compound; space group; case; functional; remark; average volume per atom [Å³/atom]; observed
η-Cu2In; -; -; PET-OMat-S (machine-learned potential); -; 15; -
MgCdSe2; P3m1; -; DFT (PBEsol); -; 27; -
Rb2MnTe2; Ibam; -; DFT (PBE); -; 41; volume 39.08 Å³/atom (diffraction)
GdPtHgMg; F-43m; pressurized to 4.5 GPa; MACE-MPA-0 (machine-learned potential); -; 20; -
ReB2; Pmmn; -; r2SCAN meta-GGA; -; 9; ReB2 (P63/mmc): volume 9.08 Å³/atom (diffraction)
HfSi2O6; C222; (100) biaxial strain, ε = -2.4%; PET-OMat-S (machine-learned potential); -; 17; -
MnPtGa; F-43m; -; r2SCAN meta-GGA; not the ground state; 18; MnPtGa (P63/mmc): volume 15.08 Å³/atom (diffraction)
B20 CoSi; -; (001) biaxial strain, ε = +1.5%; GFN1-xTB (tight binding); -; 12; -